First-principles data

| Formula | Symmetry | experiment | Functional | Result |
|---|---|---|---|---|
| LaIr₂ | Fd3̄m | a = 7.688 Å (C15 Cu2Mg type) | B3LYP | unit cell dimension a 7.802 angstrom |
| Zn₃As₂ | P4₂/nmc | volume = 20.33 Å³/atom (diffraction) | revPBE | mean atomic volume 21.8 A^3/atom |